Computed values

We ran vdW-DF-cx on NaNbO3 (P4mm) and found that its atomic volume is 12.5 Å3/atom. As measured, NaNbO3 (Pbcm) has a volume of 11.92 Å³/atom (diffraction).
When Ni2SeO (Fmmm) is calculated with PET-MAD-S 1.6 (machine-learned potential), the atomic volume is 13.7 Å3/atom.
When CuCd2 (Fm-3m) is calculated with r2SCAN+SOC, the atomic volume is 19.9 Å3/atom.
We ran r2SCAN on Ca2Zn4SiGe3 (Amm2) and found that its atomic volume is 18.8 Å3/atom.
We ran PET-OMAD-S (machine-learned potential) on B2 LiAu ((1+1) SL) and found that its atomic volume is 14.3 Å3/atom.
We ran r2SCAN on TiP-type ZrAs and found that its atomic volume is 20.5 Å3/atom. In the lab, it shows a volume of 20.16 Å³/atom (diffraction).
When TaNb5N6 (R32) is calculated with PBEsol, the atomic volume is 10.7 Å3/atom.
When Li4ZrS4 (I-42m) is calculated with PBEsol, the atomic volume is 21.5 Å3/atom.